Computed values

When Ti2O (P-3m1) is measured, the density is 5 g/cm³ (hexagonal, X-ray density).
Task: estimate the r2SCAN+D4 result for anti-CdI2-type Ti₂O (space group P3̄m1).
Answer: density ρ 5.13 g/cm3, E_compound − E_competing phases 9 meV per atom and density of states at the Fermi level 0.31 per eV per atom

Task: estimate the DFT-r2SCAN result for tetragonal ScNdSb (space group I4/mmm).
Answer: crystal elongation from the Wulff construction 1, Wulff shape flatness 1.215, weighted surface energy of the Wulff shape 0.92 J m⁻², formation energy ΔEf for a 5 nm crystallite -0.816 eV per atom and sphericity of the Wulff shape 0.92

Q: What does r2SCAN, under hydrostatic pressure give for rhombohedral SnMgO₃ (space group R3c)?
A: The hydrostatic bulk modulus is 175 GPa.

Q: What does r2SCAN+rVV10 give for the (111) facet of tetragonal CuBiAg₂Se₄ (space group I4̄2m)?
A: The surface energy σ is 0.42 J m⁻².

Q: What does DFT-HSE06 give for triclinic NbZn₁₆Si₁₅O₄₈ (space group P1)?
A: The calculated bandgap is 1.69 eV.

Task: estimate the DFT-r2SCAN result for the (112̄1) facet of trigonal AlMoGe (space group P3₂12).
Answer: vacuum work function 4.49 eV

Q: What does DFT-r2SCAN give for the (010) facet of orthorhombic GaCu₂La₂ (space group Cmmm)?
A: The surface energy σ is 1.01 J m⁻².

Q: What does DFT-r2SCAN give for KU2O6 (space group Fm-3m) (remark: the magnetic order is undecided)?
A: The site magnetic moment (max.) is 0.90 μ_B, the saturation magnetisation μ_0M_s is 0.08 T and the ferromagnetic stabilization energy relative to the lowest competing magnetic order is 0.0 meV per magnetic atom.

Q: What does DFT-r2SCAN give for the (001) facet of monoclinic AlMn₈Zr₂Hf (space group Cm)?
A: The surface energy σ is 2.12 J m⁻².

Task: estimate the DFT-r2SCAN result for orthorhombic Ir₇Cr₃ (space group Amm2).
Answer: magnetization M 0.00 μB per atom

Q: What does DFT-HSE06 give for orthorhombic HgAg₂GeTe₂S₂ (space group Fmm2)?
A: The calculated Eg (direct) is 0.55 eV and the calculated SOC-corrected band gap is 0.41 eV.

Q: What does DFT-r2SCAN give for a neutral Fe vacancy in Sc2FeIr5B2 (space group P4/mbm)?
A: The net moment change per monovacancy (ΔM_vac) is -5.68 μ_B.

Task: estimate the r2SCAN+rVV10 result for the (011̄1) facet of trigonal GeTe₂ (space group P3̄m1).
Answer: surface energy σ 0.35 J m⁻²

Task: estimate the DFT-HSE06 result for rhombohedral NdNaS₂ (space group R3̄m) (remark: 4f levels left out).
Answer: calculated bandgap 3.00 eV

Task: estimate the r2SCAN+U result for the (101) surface of Gd2W2O9 (space group P21/c).
Answer: IP 7.57 eV

Task: estimate the G0W0@r2SCAN result for rhombohedral ScBi₃S₆ (space group R3̄).
Answer: quasi-particle gap from single-shot GW 2.41 eV

Task: estimate the r2SCAN+U result for Li3CoMn2O6 (space group C2).
Answer: bulk modulus 127 GPa

Task: estimate the DFT-r2SCAN result for orthorhombic MoTaB₂ (space group Amm2).
Answer: crystal elongation from the Wulff construction 1.02, Wulff shape flatness 1, proportion of the equilibrium particle surface occupied by the dominant facet type 54 %, weighted surface energy of the Wulff shape 3.003 J m⁻², formation energy ΔEf for a 5 nm crystallite -0.450 eV per atom and sphericity of the Wulff shape 0.93

Q: What does DFT-r2SCAN give for cubic Cr₂MgSe₄ (space group Fd3̄m)?
A: The atomic volume is 21.9 Å3/atom.

Task: estimate the DFT-HSE06 result for trigonal Ge₃TeS₂ (space group P3m1).
Answer: calculated bandgap 0.80 eV

Q: What does r2SCAN, against HSE06's band edges give for K(La) in monoclinic Mo₂LaSbO₉ (space group C2/c)?
A: The acceptor charge transition level referenced to the VBM is 1.44 eV and the depth of the deepest CTL from the closest band edge is 1.48 eV.

Q: What does DFT-r2SCAN give for rhombohedral V₇Ti (space group R3̄m)?
A: The magnetization M is 0.00 μB per atom.

When ZrO2 (P21/c) is measured, the volume is 11.73 Å³/atom (298 K, diffraction).
Task: estimate the DFT-r2SCAN result for orthorhombic ZrO₂ (space group Pbcn).
Answer: atomic volume 12.4 Å3/atom

Task: estimate the RPBE result for the (103) facet of tetragonal Ni₂ZrB₂ (space group I4/mmm) (slab: large).
Answer: DFT (RPBE) adsorption energy for N* -1.76 eV

Q: What does DFT-r2SCAN give for orthorhombic NiTbSi₂ (space group Cmcm)?
A: The E_form is -0.89 eV per atom.

Task: estimate the r2SCAN+rVV10 result for chalcopyrite AlCuSe₂.
Answer: E_form -0.74 eV per atom

Measurements on Hf3Sb (I-4) find a density of 12.37 g/cm³ (Fe3P type, X-ray density, X-ray powder diffraction).
Task: estimate the r2SCAN+rVV10 result for tetragonal Hf₃Sb (space group I4̄).
Answer: density ρ 12.42 g/cm3, E_compound − E_competing phases -47 meV per atom, atomization energy per atom 6.17 eV per atom and density of states at the Fermi level 0.54 per eV per atom

Q: What does DFT-r2SCAN give for trigonal ZnMn₈Zr₃ (space group P3m1)?
A: The shear modulus of elasticity is 59 GPa and the elastic modulus is 142 GPa.

Task: estimate the DFT-r2SCAN result for trigonal InRh₃Sc₂ (space group P3̄m1).
Answer: E_form -0.97 eV per atom

In the lab, TiCdO3 (R-3) shows a density of 5.8 g/cm³ (ilmenite).
Task: estimate the DFT-r2SCAN result for ilmenite TiCdO₃ (space group R3̄).
Answer: density ρ 5.85 g/cm3, E_compound − E_competing phases -27 meV per atom and atomization energy per atom 5.40 eV per atom

Q: What does DFT-r2SCAN give for the (001) facet of orthorhombic Sn₂Ti (space group Fddd)?
A: The surface energy σ is 0.92 J m⁻².

Task: estimate the DFT-r2SCAN result for CsMoN2 (space group Pbcm).
Answer: density ρ 5.22 g/cm3, E_compound − E_competing phases 7 meV per atom, atomization energy per atom 4.56 eV per atom and density of states at the Fermi level 0.35 per eV per atom